PBEsol gives CrPtO2 [C2/m] (-2% biaxial strain in the (010) plane) (remark: doubtful: the result may have an error that comes from the set-up or the analysis) a largest spin moment on one atom of 2.130 μB.

mBJ gives LaBiFe$_{2}$O$_{6}$ [#146] (+2% biaxial strain parallel to (0001)) a largest spin moment on one atom of 4.012 μB.

In the lab, MnTe (P63/mmc) shows an ordered moment of 4.62 μB (for Mn, at 2 K, by neutron diffraction, on a single crystal). r²SCAN predicts that MnTe [#194] (-1% biaxial strain parallel to (0001)) has a largest spin moment on one atom of 4.086 μB.

HSE03 predicts that Ba$_{2}$MnHgS$_{4}$ [#123] (in the ferromagnetic phase) has a largest spin moment on one atom of 4.196 μB.

PBE+U predicts that Ag2CrOF4 [Cmc21] has a largest spin moment on one atom of 2.610 μB.

r²SCAN gives IrCoPt2O6 [Cmmm] a largest spin moment on one atom of 2.710 μB.

In experiments on unstrained CdCr2S4 (normal cubic spinel, Fd-3m), the ordered moment is 3 μB (single crystal, for Cr, 2 K, SQUID magnetometry). PBE+U predicts that spinel CdCr$_{2}$S$_{4}$ (+1% biaxial strain parallel to (001)) has a largest spin moment on one atom of 3.002 μB.

PBE gives BaMnSe$_{2}$ [#166] (under 6 GPa) a largest spin moment on one atom of 4.197 μB.

r2SCAN+rVV10 gives MnZnS$_{2}$ [#8] (+1% biaxial strain parallel to (001), zero out-of-plane strain) a largest spin moment on one atom of 4.116 μB.

PBE predicts that MoNiB [#62] has a largest spin moment on one atom of 0.000 μB.

PBE predicts that Mn$_{2}$PI [#8] (-3% [100] uniaxial strain, lateral dimensions fixed) has a largest spin moment on one atom of 3.682 μB, an energy relative to the unstrained cell of 5.493 meV/atom and a uniaxial stress, positive in tension of -2.583 GPa.

r2SCAN+rVV10 predicts that Hf2TiNbO8 [Cm] has a largest spin moment on one atom of 0.464 μB.

r²SCAN predicts that Mn$_{2}$Cu$_{3}$ZnF$_{12}$ [#65] has a largest spin moment on one atom of 4.610 μB.

PBEsol gives MnNiF4 [P4/nbm] a largest spin moment on one atom of 4.181 μB.

PBE+U gives monoclinic KGdW$_{2}$O$_{8}$ a largest spin moment on one atom of 6.840 μB.

PBE predicts that orthorhombic ReW2TaSe8 [Pmm2, orthorhombic] (+1.6% [001] uniaxial strain, lateral dimensions fixed) (remark: doubtful) has a largest spin moment on one atom of 0.000 μB.

Measurements on LaCrO3 (perovskite, Pnma) find an ordered moment of 2.8 μB (for Cr). PBEsol gives cubic lanthanum orthochromite (remark: not the ground state) a largest spin moment on one atom of 2.206 μB.

PBE+U gives Na$_{2}$CuCrF$_{6}$ [#58] a largest spin moment on one atom of 2.930 μB.

r²SCAN gives MnFeGa4O8 [F-43m] (-3.6% uniaxial strain along [110]) (remark: not the ground state) a largest spin moment on one atom of 4.370 μB, an energy relative to the unstrained cell of -2.647 meV/atom and a uniaxial stress, positive in tension of -6.919 GPa.

r²SCAN predicts that Na$_{3}$Li$_{2}$FeF$_{8}$ [#166] has a largest spin moment on one atom of 4.290 μB.

r²SCAN gives Na3LiV8O16 [Pm] a largest spin moment on one atom of 1.730 μB.

PBEsol predicts that KMgNiO6I [P312] (+3.6% biaxial strain in the (0001) plane) has a largest spin moment on one atom of 1.523 μB, an energy relative to the unstrained cell of 27.60 meV/atom and a mean in-plane stress, positive in tension of 7.926 GPa.

r²SCAN gives Na$_{6}$CoSi$_{2}$O$_{8}$ [#2] a largest spin moment on one atom of 2.620 μB.

HSEsol predicts that CuIn$_{2}$O$_{4}$ [#227] has a largest spin moment on one atom of 0.604 μB.